Calculations on orthorhombic Mg2 O3 Zn1 (Cmc2₁, No. 36) with AM05 yield a volume of 11.9 A^3/atom. With DFT-HSE06, we obtain for Sr2CuO3 (Immm) (+2.4% biaxial strain in the (001) plane) a volume of 15.0 A^3/atom. Measurements on unstrained Sr2CuO3 (Immm) find a volume of 14.54 Å³/atom (diffraction). With r2SCAN+D3(BJ), we obtain for InGa4N2As3 (R3m) (at 1.5 GPa) a volume of 18.4 A^3/atom. Calculations on triclinic Al4 Ga1 N1 P4 (P1, No. 1) with DFT-r2SCAN yield a volume of 18.0 A^3/atom. Calculations on orthorhombic Ga1 N1 O1 Zn1 (Pmc2₁, No. 26) with PET-MAD-S 1.6 (machine-learned potential) yield a volume of 11.6 A^3/atom. With HISS, we obtain for orthorhombic Al4 Ge1 La2 Si1 Zn2 (Amm2, No. 38) a volume of 19.6 A^3/atom. With DFT (LDA), we obtain for beta1-Cu3Al (Fm-3m) a volume of 11.7 A^3/atom. Calculations on monoclinic N1 O1 V1 (P2₁/c, No. 14) with DFT-PBEsol yield a volume of 8.8 A^3/atom. Calculations on monoclinic Au1 Cu1 Rb2 Se2 (C2/m, No. 12) with DFT-r2SCAN yield a volume of 34.3 A^3/atom. Calculations on monoclinic Br4 Cu1 Ga1 (C2, No. 5) with SevenNet-0 (machine-learned potential) (remark: doubtful: it relaxed to a cell whose proportions differ from the given one's by over 8%) yield a volume of 33.1 A^3/atom. Calculations on trigonal Al2 C1 Hf4 N1 (P-3m1, No. 164) with PET-MAD-S 1.6 (machine-learned potential) yield a volume of 16.0 A^3/atom. With DFT-r2SCAN, we obtain for monoclinic Ge2 O7 Y2 (C2/m, No. 12) (+1% biaxial strain parallel to (001)) a volume of 14.2 A^3/atom. In the lab, unstrained Ge2 O7 Y2 (P41212) shows a volume of 13.02 Å³/atom (diffraction).